Calculated properties

1. TiSiO4 (Cmmm), (100) surface, 6.2 Å film: PBE ionization potential 7.78 eV
2. cubic boron nitride (F4̄3m, No. 216), (110) face, 8.9-Å-thick slab: PBE ionization potential 6.67 eV
3. hexagonal PbHgSeTe (P6₃mc, No. 186), two-dimensional (2D) nanosheet, 2 monolayers: PBEsol+D3(BJ) (remark: doubtful) ionization potential 5.80 eV
4. orthorhombic dicesium trisulfide (Cmc2₁, No. 36), (100) face, 7.6-Å-thick slab: PBEsol ionization potential 4.26 eV
5. tetragonal hafnium oxide, (100) face, 8.9-Å-thick slab: r²SCAN ionization potential 5.29 eV
6. trigonal arsenic triiodide (P3̄1m, No. 162), two-dimensional (2D) nanosheet, 1L nanosheet: PBE+D3(BJ) ionization potential 6.14 eV
7. tetragonal ordered Ga₀.₈Al₀.₂As (I4̄, No. 82), (100) face, 18.2-Å-thick slab: PBE0@PBE ionization potential 5.05 eV
8. alpha-germanium monosulfide, two-dimensional (2D) nanosheet, 3 monolayers: HSE06@PBE ionization potential 5.40 eV [observed: GeS (orthorhombic (GeS-type, Pnma)): ionisation energy = 5.7 eV (photoemission)]